DFT results

Calculations on Ga2PAs [P3m1] with DFT (LDA) yield a harmonic mean of the directional hole effective masses of 0.175 m0.
With DFT-PBEsol, we obtain for Ti₂MnPbO₆ [P4/mmm] a minimum optical phonon frequency ω_min at the Γ point (imaginary modes negative) of -195.0 cm^-1.
With DFT-PBE, we obtain for A-type Y2O3 [P-3m1] (-0.5% biaxial strain in the (0001) plane) a V/N of 14 Å^3/atom. Experimentally, unstrained Y2O3 (Ia-3) has a volume of 14.90 Å³/atom (295 K, diffraction).
With RPBE, we obtain for SrRbI₃ [Pnma] an electron effective mass m* of 0.70 m0.
Calculations on ZrTi2MoN4 [R3m] (+3.38% shear strain between [0001] and [1-100]) with DFT (r2SCAN) yield a mean density of states in a window of roughly ±0.2 eV centred on EF of 0.444 states/eV per atom.
With DFT-PBEsol, we obtain for AlPbZn [P4mm] a stiffness matrix element C11 of 84.69 GPa, a stiffness matrix element C12 of 29.40 GPa, a stiffness matrix element C13 of 41.78 GPa, a stiffness matrix element C33 of 83.44 GPa and a stiffness matrix element C44 of -6.44 GPa.
With HSE06@PBE, we obtain for ordered Sn₀.₅Ge₂.₅N₄ [F4̄3m] (+1.6% uniaxial strain along [001], other dimensions held) a theoretical electronic band gap of 2.3 eV.
With DFT-PBE, we obtain for ordered Cs₀.₅Na₀.₅Cl [R3̄m] (+3% biaxial strain in the (0001) plane) a V/N of 34 Å^3/atom.
With MACE-MPA-0 (machine-learned potential), we obtain for InCuPCl [I2₁2₁2₁] (+1% biaxial strain in the (001) plane) (remark: doubtful: it relaxed to a cell whose proportions differ from the given one's by over 8%) a ΔE vs. the undeformed cell of -2.587 meV per atom and an average in-plane stress (tensile positive) of 0.679 GPa.
Calculations on Zn₃MgSb₂S [P4/mmm] with PET-MAD-S 1.6 (machine-learned potential) yield an incompressibility of 53 GPa.
Calculations on ordered Mg₀.₂₅Cd₀.₅Zn₀.₂₅O [Amm2] (-3.6% biaxial strain in the (001) plane, other dimensions held) with DFT-PBEsol yield a theoretical min. direct gap of 0.355 eV.
With DFT-PBE, we obtain for Fe₆TeSe₅ [R32] a total magnetic moment per atom of 0.0 Bohr magnetons per atom.
Calculations on CuAu-ordered Ga₀.₅In₀.₅Sb (at 4 GPa) with revPBE+D3(BJ) yield a V/N of 29 Å^3/atom.
Calculations on orthorhombic SnPd with DFT-PBEsol yield a d_max from Sn to its first coordination shell of 2.801 Å.
Calculations on rock salt SiC with MS2 yield a V/N of 8 Å^3/atom. In experiments on SiC (24-layer polytype, R3m), the volume is 10.37 Å³/atom (diffraction).
Calculations on ordered Mg₀.₄Cd₀.₂Zn₀.₄Te [Imm2] with DFT (r2SCAN) yield a minimum optical phonon frequency ω_min at the Γ point (imaginary modes negative) of 33.34 cm^-1.